DFT (r2SCAN) gives the (101) surface of Rh2PdZn3 (P4/mmm) (11.3 Å film) an average nearest-neighbor distance of 2.542 Å, a separation of the film's two opposite outermost atomic planes of 10.16 Å and a minimum nearest-neighbour distance of 2.489 Å.
DFT-PBEsol gives ZnIrCrTi (F-43m) a bulk modulus B of 195 GPa.
HSE12s predicts that the (001) surface of Y2FeC2 (C2/m) (22.5 Å film) (remark: doubtful: it includes the strain energy of another functional's geometry) has a surface energy γ of 1.9 J m-2.
DFT (r2SCAN) gives nickel on the copper site in FeCu<sub>2</sub>GeSe<sub>4</sub> (Fmm2) (1 in 8) a density of states N(E) averaged over approximately E<sub>F</sub> ± 0.4 eV of 0.165 states/eV per atom, a spin polarization near E<sub>F</sub> of -18.68 %, a M<sub>tot</sub> per cell of 1.004 μ_B and a highest spin moment of any atom of 3.346 μ_B.
hybrid DFT (HSE06) predicts that Rh<sub>3</sub>PtRu<sub>8</sub> (P1) (close pair) (remark: doubtful: it includes the strain energy of another functional's geometry) has a pair binding energy (negative = bound) of -0.059 eV.
DFT (r2SCAN) gives a (100)-oriented surface of Ag<sub>2</sub>Au (Immm) (8.5 Å film) an average nearest-neighbor distance of 2.831 Å, a separation of the film's two opposite outermost atomic planes of 7.096 Å and a minimum nearest-neighbour distance of 2.822 Å.
r²SCAN+SOC predicts that a two-dimensional crystal of CdCl2-type CoCl<sub>2</sub> (1 layer) has a VBM depth below vacuum of 6.9 eV.
DFT-PBEsol predicts that a (001)-oriented surface of CrYO<sub>3</sub> (Pnma) (7.8 Å film) (remark: not the ground state) has an electron affinity χ of 3.6 eV.
rVV10 gives Hg2TeBr3 (P21/c) a computed largest E<sub>g</sub> near the Fermi energy of 1.512 eV and a computed energy separation between the highest filled and lowest empty states of 1.512 eV. Experimentally, it has a band gap of 2.03 eV (optical absorption edge).
hybrid DFT (HSE06) gives the (010) surface of In5PAsSb3 (Imm2) (8.9 Å film) an electron affinity χ of 3.8 eV.
PET-OMat-S (machine-learned potential) gives Al<sub>4</sub>Co<sub>6</sub>WTi (Pmmm) a bulk modulus B of 176 GPa.
hybrid DFT (HSE06) predicts that CoSi (Pnma) has a net spin moment of 0.3 Bohr magnetons per atom.